## AlAs (aluminum arsenide), biaxial ε_∥ = +0.5%, (001) plane
PBEsol results
volume: 23.6 Å³ per atom
measured: unstrained AlAs (F-43m): volume = 22.67 Å³/atom (diffraction)